Calculations on trigonal ordered Mg$_{0.5}$Zn$_{0.5}$Se in P3m1 (P3m1 site ordering, fraction of unlike pairs = 50%) with HSE06@PBE yield a calculated energy gap of 2.8 eV. Calculations on SnVS4 in P-6m2 with PBE+D3(BJ) yield a ΔH$_{f}$ of -0.5 eV atom⁻¹. Calculations on MgCuZn4O6 in P3m1 with PBE+D3(BJ) yield a maximum atom-resolved spin moment of 0.318 Bohr magnetons. Calculations on monoclinic Sn$_{2}$Ge$_{3}$Se$_{2}$Te$_{3}$ in Cm with PBEsol yield a lattice parameter a of 21.96 Å, a b lattice parameter of 4.178 Å, a lattice parameter c of 6.019 Å, a ρ$_{calc}$ of 6.212 g/cm^3, an average nearest-neighbor distance ⟨d$_{NN}$⟩ of 2.768 Å and a conventional unit cell angle β of 105.4 °. Calculations on hexagonal NbTa$_{2}$N$_{3}$ in P$\bar{6}$2m with PBE yield a volume of 11 Å³/atom. Calculations on orthorhombic PbAu$_{4}$SiSb$_{4}$ in Amm2 with PBEsol (remark: doubtful) yield an electronic density of states near the Fermi level (within about 0.2 eV) of 0.498 states/eV per atom. With GW (G₀W₀@PBE), we obtain for tetragonal NbKO$_{3}$ in P4mm a calculated energy gap of 2.7 eV. With r2SCAN, we obtain for hexagonal TaN in P6$_{3}$/mmc (-1.5% (0001) biaxial strain) an electronic density of states near the Fermi level (within about 0.2 eV) of 0.210 states/eV per atom, an average Fermi velocity of 5.433 10⁵ m/s, an energy relative to the unstrained structure of 12.52 meV per atom and a direction-averaged in-plane stress σ$_{ip}$ (positive for tension) of -12.55 GPa. With LDA, we obtain for trigonal ordered MoSe$_{0.5}$Te$_{1.5}$ in P3m1 ([11$\bar{2}$0] axis strained uniaxially by +1%) an energy relative to the unstrained structure of 0.977 meV per atom and a σ$_{uniaxial}$ (tensile > 0) of 1.319 GPa. With PBE, we obtain for hexagonal SiPb in P6$_{3}$/mmc a bulk modulus B$_{0}$ of 50 GPa. With GLLB-SC, we obtain for monoclinic ordered Ge$_{0.1875}$Si$_{0.8125}$ in Cm (+1.6% (001) biaxial strain) a calculated energy gap of 0.7 eV. Calculations on cubic AlScY$_{2}$O$_{6}$ in Fm$\bar{3}$m (under an applied pressure of 20 GPa) with PBE yield a volume of 10 Å³/atom. With PBE, we obtain for hexagonal MoTaTe$_{4}$ in P$\bar{6}$m2 (remark: doubtful: it includes the strain energy of another functional's geometry) a ΔH$_{f}$ of -0.3 eV atom⁻¹. Calculations on orthorhombic Te$_{2}$Ta$_{2}$S$_{9}$ in Fdd2 with PBEsol yield a ρ$_{calc}$ of 4.903 g/cm^3, an average nearest-neighbor distance ⟨d$_{NN}$⟩ of 2.347 Å, a lattice parameter a of 8.801 Å, a b lattice parameter of 33.11 Å, a lattice parameter c of 8.420 Å and a mean radius of the first coordination shell around the sulfur site of 2.414 Å. With GW (G₀W₀@LDA), we obtain for cubic CdCsCl$_{3}$ a calculated energy gap of 3.5 eV. In experiments on CdCsCl3 (P63/mmc), the optical gap is 4.75 eV (optical absorption). Calculations on cubic LuCs$_{3}$Br$_{6}$ in Fm$\bar{3}$m with SevenNet-l3i5 (machine-learned potential) (remark: without LO-TO splitting) yield a highest Γ-point phonon frequency of 167 cm^-1. Calculations on tetragonal TiSrO$_{3}$ with HSE06 yield a calculated energy gap of 3.4 eV. In the lab, it shows a band gap of 3.25 eV (perovskite, single crystal, 8 K, time-gated photoluminescence). Calculations on zincblende InN with HSE06 yield a calculated minimum direct band gap of 0.359 eV. In experiments on it, the band gap is 0.61 eV (zincblende, direct). Calculations on tetragonal Ru$_{2}$CeSi$_{2}$ in I4/mmm (-0.5% (001) biaxial strain) with PBE yield a calculated energy gap of 0.0 eV. In the lab, unstrained Ru2CeSi2 (I4/mmm) shows a band gap of 0 eV (a metal, no gap). Calculations on orthorhombic Al$_{2}$In$_{5}$PAs$_{6}$ in Imm2 (-0.5% (001) biaxial strain) with PBEsol yield a lattice parameter a of 4.182 Å, a b lattice parameter of 4.183 Å, a lattice parameter c of 41.75 Å, a ρ$_{calc}$ of 5.041 g/cm^3, an average nearest-neighbor distance ⟨d$_{NN}$⟩ of 2.554 Å and a distance from phosphorus to the closest atom in its first coordination shell of 2.552 Å. Calculations on trigonal Cr$_{2}$CaPAs in P3m1 (under an applied pressure of 4 GPa) with PBEsol yield an electronic density of states near the Fermi level (within about 0.2 eV) of 0.867 states/eV per atom, a spin polarisation near the Fermi level of 1.22 % and a maximum atom-resolved spin moment of 2.481 Bohr magnetons. With WC, we obtain for rhombohedral AlScO$_{3}$ in R3c (remark: doubtful) an average electron effective mass of 2.75 m_e. Calculations on HgSO4 in F-43m with PBE+D3(BJ) (remark: without LO-TO splitting) yield a highest Γ-point phonon frequency of 1066 cm^-1. With PBE+D3(BJ), we obtain for SnSiO4 in I-4 (-0.5% biaxial strain in the (110) plane) (remark: doubtful) a direction-averaged hole mass m$_{h}$ (harmonic mean) of 4.415 m_e. Calculations on cubic CaY$_{2}$Se$_{4}$ in Fd$\bar{3}$m with r2SCAN yield a calculated minimum direct band gap of 2.577 eV. With TASK, we obtain for antifluorite ReK$_{2}$Br$_{6}$ (+2.4% (001) biaxial strain) (remark: not the ground state) a net magnetic moment μ of 0.3 Bohr magnetons per atom. With LDA, we obtain for a two-dimensional structure of ordered GeS$_{0.5}$Se$_{0.5}$ a calculated minimum direct band gap of 0.998 eV. Calculations on tetragonal AlBN$_{2}$ in P$\bar{4}$m2 (-3.6% (001) biaxial strain) with LDA (VWN) (remark: doubtful) yield a direction-averaged hole mass m$_{h}$ (harmonic mean) of 0.857 m_e. Calculations on hexagonal TaSiC$_{2}$ in P6$_{3}$mc with PBEsol yield a ΔH$_{f}$ of 0.1 eV atom⁻¹. With MACE-MPA-0 (machine-learned potential), we obtain for tetragonal NbHf$_{3}$O$_{8}$ in P4/mmm a bulk modulus B$_{0}$ of 265 GPa. With SevenNet-0 (machine-learned potential), we obtain for cubic PbAuYMg in F$\bar{4}$3m ((001)-plane biaxial strain: +2%, cell clamped out of plane) a lowest ω$_{opt}$(Γ) (< 0 if imaginary) of 40.97 cm^-1. With GW (G₀W₀@PBE), we obtain for MgCl2 in P-4m2 a calculated energy gap of 7.9 eV. Measurements on MgCl2 (R-3m) find a band gap of 7.5 eV (estimated from Cl K X-ray emission and absorption spectra).